Computed values

crystal	space group	functional	remark	result	experiment
monoclinic CrP<sub>2</sub>O<sub>6</sub>	C2/c	hybrid DFT (HSE06)	-	maximum absolute local magnetic moment on Cr (atomic-sphere integration) 3.12 μ_B	-
tetragonal Ti<sub>5</sub>VIr<sub>2</sub>	P-4m2	DFT (r2SCAN)	-	Curie–Weiss θ -23 K	-
tetragonal NiCu<sub>2</sub>Au	I4/mmm	DFT (r2SCAN)	-	imaginary part of the interband dielectric function at 0.5 eV 21; imaginary part of the interband dielectric function at 0.75 eV 27; imaginary part of the interband dielectric function at 1 eV 28; imaginary part of the interband dielectric function at 1.25 eV 30; imaginary part of the interband dielectric function at 1.5 eV 30; imaginary part of the interband dielectric function at 2 eV 21	-
tetragonal CrRhAl<sub>5</sub>	P4/mmm	DFT (r2SCAN)	metallic, and in good metals electrons carry most of the heat	K/G 1.85; compressional wave velocity 6.58 km/s; v<sub>t</sub> 3.69 km/s; Debye-averaged speed of sound 4.11 km/s; Debye temperature θ<sub>D</sub> 488 K; minimum lattice thermal conductivity 1.2 W/(m K)	-
monoclinic Ba<sub>3</sub>Sn<sub>2</sub>P<sub>4</sub>	P2<sub>1</sub>/c	r2SCAN+rVV10	-	DOS-weighted average of E − E<sub>VBM</sub> over occupied P 3p states -1.61 eV	-
cubic Ti<sub>3</sub>Sn	Pm-3m	DFT (r2SCAN)	-	magnitude of the Ti spin magnetic moment with spin-orbit coupling 1.07 μ_B; total spin magnetic moment with spin-orbit coupling 3.99 μB per formula unit	-
tetragonal Ba<sub>2</sub>LaFe<sub>3</sub>O<sub>8</sub>	P4/mmm	r2SCAN+U	-	energy above the hull (EAH) 3 meV atom⁻¹; density 6.21 g/cc	-
Y3GaSi	Cmmm	DFT (r2SCAN)	-	free-carrier plasma energy without interband screening 1.70 eV; minimum principal-axis bare plasma energy ħω_p,min 1.48 eV; lowest plasmon excitation energy 13.77 eV; LSPR quality factor −ε′/ε″ (λ = 633 nm) 0.28; α<sub>s</sub> (opaque sample) 47 %; visible light transmission (VLT) through a 10 nm film 35 %	-
monoclinic Mg<sub>2</sub>VPt<sub>3</sub>Sb<sub>3</sub>	Cc	DFT (r2SCAN)	-	enthalpy of formation -0.70 eV atom⁻¹	-
tetragonal triiron aluminide	I4/mmm	DFT (r2SCAN)	-	shear modulus of elasticity 57.6 GPa; Young's modulus 153 GPa; Poisson ratio (ν) 0.33; density 6.64 g/cc; bulk modulus under hydrostatic loading 153 GPa; universal anisotropy factor A<sub>U</sub> 5.7	Fe3Al (D03, Fm-3m): Young's modulus 141 GPa (298 K); Fe3Al (Fm-3m): density 6.72 g/cm³, bulk modulus 147 GPa (sound velocities)
Mo3CrGa2C2	P3m1	DFT (r2SCAN)	-	ω<sub>p</sub> 3.74 eV; RMS Fermi velocity 4.11 ×10⁵ m/s; figure of merit ρ<sub>0λ</sub> 15.6 ×10⁻¹⁶ Ω m²; lowest plasma frequency ω<sub>p</sub> 1.43 eV; maximum plasma frequency 4.47 eV; figure of merit ρλ along the optimal transport axis 11.2 ×10⁻¹⁶ Ω m²	-
cubic SmRh<sub>3</sub>C	Pm-3m	DFT (r2SCAN)	metallic, and in good metals electrons carry most of the heat	electronic heat conductivity λ<sub>e</sub> at room temperature by the Wiedemann–Franz–Lorenz law 33 W/(m K); K/G 2.75; compressional wave velocity 5.37 km/s; v<sub>t</sub> 2.66 km/s; Debye-averaged speed of sound 2.98 km/s; Debye temperature θ<sub>D</sub> 363 K; minimum lattice thermal conductivity 0.99 W/(m K)	-